Calculated properties

Q: What does PBEsol give for K2EuSiSe5 (P21/c, No. 14)?
A: The E_f is -1.11 eV/atom.

Task: estimate the BLYP result for green phase BaTm2CuO5.
Answer: E_f -2.84 eV/atom

Task: estimate the rVV10 result for Cs2HgSe2 (Pbam, No. 55).
Answer: E_f -0.89 eV/atom

Q: What does B3LYP give for Eu3Fe5O12 (Ia-3d)?
A: The E_f is -2.38 eV/atom.

Task: estimate the PBE result for Sr(NO3)2 (Pa-3).
Answer: E_f -1.11 eV/atom
As measured, it has a formation enthalpy of -975.9 kJ/mol (298 K).

Q: What does optB86b-vdW give for PbVO2(SeO3)F (Pbca)?
A: The E_f is -1.83 eV/atom.

Task: estimate the LAK result for PtSe2 (platinum diselenide) (P-3m1, No. 164).
Answer: E_f -0.43 eV/atom

Q: What does PBE+U give for Bi2Mo3O12 (P21/c)?
A: The E_f is -1.86 eV/atom.

Q: What does r2SCAN+D3 give for TmFeO3 (thulium orthoferrite) (Pnma, No. 62)?
A: The E_f is -2.90 eV/atom.

Q: What does PET-MAD (a learned potential that was trained on r2SCAN), at its own relaxed structure and not DFT's give for orpiment (arsenic(III) sulfide)?
A: The E_f is -0.16 eV/atom.
In experiments on it, the formation enthalpy is -85.8 kJ/mol (α, orpiment, 298.15 K).

Task: estimate the BLYP result for KBO2 (potassium metaborate) (R-3c, No. 167).
Answer: E_f -2.43 eV/atom
In the lab, it shows a formation enthalpy of -981.6 kJ/mol, or -2.543 eV/atom (298.15 K).

Task: estimate the BLYP result for Sc5Sn3 (P63/mcm, No. 193).
Answer: E_f -0.58 eV/atom

Q: What does r2SCAN-L give for CsCu2I3 (Cmcm, No. 63)?
A: The E_f is -0.69 eV/atom.

Q: What does SCAN give for Cd3As2 (cadmium arsenide) (I41/acd, No. 142)?
A: The E_f is -0.13 eV/atom.
Experiment gives Cd3As2 (I41/acd) a formation enthalpy of -56.01 kJ/mol (emf of a molten-salt cell).

Task: estimate the HSE06 result for chalcopyrite AGSe (I-42d, No. 122).
Answer: E_f -0.58 eV/atom
Measurements on AgGaSe2 (I-42d) find a formation enthalpy of -239.4 kJ/mol (298 K, EMF).

Q: What does r2SCAN+rVV10 give for baddeleyite-type hafnia?
A: The E_f is -3.86 eV/atom.
Experiment gives HfO2 (P21/c) a formation enthalpy of -3.845 eV/atom (monoclinic, 298 K).

Q: What does PBEsol give for CsCeCdSe3 (Cmcm, No. 63)?
A: The E_f is -1.29 eV/atom.

Task: estimate the HSE06 result for K2SiO3 (P21/c) (remark: it relaxed far from the starting structure).
Answer: E_f -2.40 eV/atom
In the lab, K2SiO3 (phase not stated) shows a formation enthalpy of -1548.1 kJ/mol (single crystal, 298.15 K, HF solution calorimetry).

Task: estimate the r2SCAN result for scheelite lithium gadolinium fluoride.
Answer: E_f -4.00 eV/atom

Q: What does r2SCAN0 give for TmAu2 (I4/mmm, No. 139)?
A: The E_f is -0.97 eV/atom.

Task: estimate the r2SCAN0 result for zinc-blende BeS (F-43m).
Answer: E_f -1.28 eV/atom
In the lab, it shows a formation enthalpy of -1.22 eV/atom (sphalerite, powder).

Task: estimate the optB86b-vdW result for AlB2-type HfB2 (P6/mmm).
Answer: E_f -1.05 eV/atom
As measured, HfB2 (P6/mmm) has a formation enthalpy of -336.6 kJ/mol (hexagonal, 298 K).

Task: estimate the PBE result for Mg2Pb (magnesium plumbide) (Fm-3m, No. 225).
Answer: E_f -0.06 eV/atom
Measurements on Mg2Pb (Fm-3m) find a formation enthalpy of -53 kJ/mol.

Task: estimate the r2SCAN+D3 result for C14 Laves phase NbFe2 (P63/mmc, No. 194).
Answer: E_f -0.02 eV/atom
Experimentally, it has a formation enthalpy of -11.1 kcal/mol (298 K).

Q: What does revPBE give for anti-CdCl2-type diyttrium carbide?
A: The E_f is -0.31 eV/atom.

Q: What does PBE0 give for ThSi2-type uranium disilicide?
A: The E_f is -0.63 eV/atom.
Measurements on it find a formation enthalpy of -131 kJ/mol, or -0.451 eV/atom (direct-reaction calorimetry).

Q: What does optB88-vdW give for Na2Ti6O13 (sodium hexatitanate) (C2/m, No. 12)?
A: The E_f is -3.16 eV/atom.
In the lab, it shows a formation enthalpy of -6320 kJ/mol (powder, 298.15 K, hydrofluoric acid solution calorimetry).

Task: estimate the vdW-DF2 result for L12 ScPt3 (Pm-3m).
Answer: E_f -1.06 eV/atom
As measured, it has a formation enthalpy of -380 kJ/mol, or -0.98 eV/atom.

Task: estimate the HSEsol result for SiP2O7 (Pa-3).
Answer: E_f -2.50 eV/atom

Task: estimate the r2SCAN0 result for orthorhombic perovskite lanthanum gallate.
Answer: E_f -3.04 eV/atom

Task: estimate the revPBE result for tetragonal PbTiO3 (P4mm) (remark: it relaxed far from the starting structure).
Answer: E_f -2.18 eV/atom
In the lab, it shows a formation enthalpy of -1198.7 kJ/mol, or -2.4847 eV/atom (macedonite, 298.15 K).

Task: estimate the BEEF-vdW result for AlO(OH) (aluminium oxyhydroxide) (Pmn21, No. 31).
Answer: E_f -2.23 eV/atom
When Al2O3(H2O) (boehmite, Cmcm) is measured, the formation enthalpy is -1974.8 kJ/mol (298 K).